DFT results

Rb2Pt(CN)4 (P21/c); r2SCAN+rVV10; volume per atom: 19.8 Å³/atom; vs experiment: Rb2Pt(CN)4 (Imma): volume = 21.08 Å³/atom (diffraction)
Sr2BeSi2O7 (201) (No. 113); r²SCAN; ionization energy: 5.66 eV
η-Hf3N2 (No. 166); r²SCAN; magnetic moment per atom: 0.00 μB/atom
SrCa3Ni4(SO4)8 (C2); HSEsol; volume per atom: 12.0 Å³/atom
Fe6Ge5 (20-1) (No. 12); r²SCAN; work function: 4.34 eV
Sc3MgIr4 (No. 166); r²SCAN; volume per atom: 16.1 Å³/atom
fergusonite-type NdTaO4 (010); HSE06, as a correction to r2SCAN+rVV10 (remark: 4f levels left out); ionization potential from the HSE06 hybrid functional: 8.16 eV; electron affinity (EA) from the HSE06 hybrid functional: 2.49 eV
Ti7Ta8WC16 (No. 2); r²SCAN; volume per atom: 10.6 Å³/atom